| compound | space group | case | theory | remark | result | experiment |
|---|---|---|---|---|---|---|
| CoO3Ta | No. 148 | - | r²SCAN | - | magnetic moment 0.40 μB per atom | - |
| CaLi2Na2P2 | No. 166 | - | PET-OMAD-S (machine-learned potential) | - | bulk modulus 36 GPa | - |
| Sc3Co2PdAg3Zn3 | Imm2 | - | PET-OMat-S (machine-learned potential) | - | formation energy -0.25 eV per atom | - |
| SnGeSi6 | R3m | - | PBEsol | - | volume 21.9 Å³ per atom | - |
| ordered MgIn0.5Ga0.5 | No. 123 | - | rVV10 | doubtful | mean Fermi velocity 10.36 10⁵ m/s | - |
| Ag3AuHf2 | No. 99 | - | r²SCAN | - | density 13.22 g/cm³; mean distance to the nearest neighbour 2.873 Å; lattice constant a 3.524 Å; lattice constant c 8.871 Å; mean distance from the Hf site to its 10 nearest neighbours 2.916 Å | - |
| ordered Cd0.8Hg0.2Te | No. 119 | - | PBEsol | - | lowest optical phonon at the zone centre (negative if imaginary) 22.81 cm⁻¹; mean lattice thermal conductivity at 300 K 2.057 W/(m K); lattice thermal conductivity across the c axis at 300 K 2.277 W/(m K); mean lattice thermal conductivity at 300 K with a single isotope of each element 2.071 W/(m K) | - |
| Al2In2PSb3 | No. 160 | -1% (0001) biaxial strain | PET-OMat-S (machine-learned potential) | - | volume 30.2 Å³ per atom | - |
| ordered Sr0.75Ca1.25As | No. 5 | - | PBEsol | - | volume 28.4 Å³ per atom | - |
| Ba2Cu | No. 139 | - | PBEsol | without LO-TO splitting | highest zone-center phonon 106 cm⁻¹ | - |
| AuSn | Fm-3m | - | PBEsol | - | formation energy -0.14 eV per atom | AuSn (P63/mmc): formation enthalpy -30.5 kJ/mol (at 273 K, by metal solution calorimetry) |
| ordered Mg0.5Cd0.5Se | No. 115 | +1.5% (100) biaxial strain | r²SCAN | - | energy relative to the unstrained cell 3.066 meV/atom; mean in-plane stress, positive in tension 1.191 GPa | - |